Fe8Co2Si (C2/m) by PBEsol+DMFT at 600 K with a fixed double counting, paramagnetic → DMFT gap in the paramagnetic phase 0.0 eV, largest unscreened (instantaneous) local moment along one axis within DMFT 2.55 μB, largest long-lived local moment along one axis in paramagnetic DMFT 2.19 μB
Fe4Ni5 (I4/mmm) by PBEsol+DMFT at 600 K with a fixed double counting, paramagnetic → DMFT gap in the paramagnetic phase 0.0 eV, largest unscreened (instantaneous) local moment along one axis within DMFT 2.61 μB, largest long-lived local moment along one axis in paramagnetic DMFT 2.26 μB
Mn17Fe12 (I-43m) by PBEsol+DMFT at 600 K with a fixed double counting, paramagnetic → DMFT gap in the paramagnetic phase 0.0 eV, largest unscreened (instantaneous) local moment along one axis within DMFT 3.76 μB, largest long-lived local moment along one axis in paramagnetic DMFT 3.61 μB
ZrTi2 (P6/mmm) by PBEsol+DMFT at 600 K with a fixed double counting, paramagnetic → DMFT gap in the paramagnetic phase 0.0 eV, DMFT mass enhancement 1.20, DMFT Sommerfeld coefficient Cel/T per formula unit 9.4 mJ/(mol K²), largest unscreened (instantaneous) local moment along one axis within DMFT 1.68 μB, largest long-lived local moment along one axis in paramagnetic DMFT 0.18 μB
VCo2Ni (R-3m) by PBEsol+DMFT at 600 K with a fixed double counting, paramagnetic → DMFT gap in the paramagnetic phase 0.0 eV, DMFT mass enhancement 1.57, DMFT Sommerfeld coefficient Cel/T per formula unit 15.6 mJ/(mol K²), largest unscreened (instantaneous) local moment along one axis within DMFT 1.88 μB, largest long-lived local moment along one axis in paramagnetic DMFT 0.20 μB
Hf2TiC2 (C2/m) by PBEsol+DMFT at 600 K with a fixed double counting, paramagnetic → DMFT gap in the paramagnetic phase 0.0 eV, DMFT mass enhancement 1.08, DMFT Sommerfeld coefficient Cel/T per formula unit 4.8 mJ/(mol K²), instantaneous local moment from dynamical mean-field theory 1.541 μB, long-time local moment from DMFT 0.09 μB
Nb2V2CoNi (Amm2) by r2SCAN+DMFT at 600 K with a fixed double counting, paramagnetic → DMFT gap in the paramagnetic phase 0.0 eV, DMFT mass enhancement 1.23, DMFT Sommerfeld coefficient Cel/T per formula unit 16.5 mJ/(mol K²), largest unscreened (instantaneous) local moment along one axis within DMFT 1.87 μB, largest long-lived local moment along one axis in paramagnetic DMFT 0.24 μB
Chevrel phase LiMo6Se8 (R-3) by PBEsol+DMFT at 600 K with a fixed double counting, paramagnetic → DMFT gap in the paramagnetic phase 0.0 eV, DMFT mass enhancement 1.12, DMFT Sommerfeld coefficient Cel/T per formula unit 29.5 mJ/(mol K²), largest unscreened (instantaneous) local moment along one axis within DMFT 1.73 μB, largest long-lived local moment along one axis in paramagnetic DMFT 0.10 μB; vs observed: band gap = 0 eV (a metal, no gap)
YCo3Ni2 (P6/mmm) by r2SCAN+DMFT at 600 K with a fixed double counting, paramagnetic → DMFT gap in the paramagnetic phase 0.0 eV, largest unscreened (instantaneous) local moment along one axis within DMFT 1.52 μB, largest long-lived local moment along one axis in paramagnetic DMFT 0.50 μB
MgFeIr (P4mm), double counting: fixed, bands: r2scan, kelvin: 600 by r2SCAN+DMFT at 600 K with a fixed double counting, paramagnetic → DMFT gap in the paramagnetic phase 0.0 eV, largest long-lived local moment along one axis in paramagnetic DMFT 2.28 μB, largest unscreened (instantaneous) local moment along one axis within DMFT 2.62 μB
Heusler Co2FeGa by PBEsol+DMFT at 600 K with a fixed double counting, paramagnetic → DMFT gap in the paramagnetic phase 0.0 eV, largest unscreened (instantaneous) local moment along one axis within DMFT 2.80 μB, largest long-lived local moment along one axis in paramagnetic DMFT 2.60 μB; vs observed: band gap = 0 eV (metallic, no gap)
Sc4Co4Ge7 (I4/mmm) by PBEsol+DMFT at 600 K with a fixed double counting, paramagnetic → DMFT gap in the paramagnetic phase 0.0 eV, DMFT mass enhancement 1.22, DMFT Sommerfeld coefficient Cel/T per formula unit 27.7 mJ/(mol K²), largest unscreened (instantaneous) local moment along one axis within DMFT 1.41 μB, largest long-lived local moment along one axis in paramagnetic DMFT 0.20 μB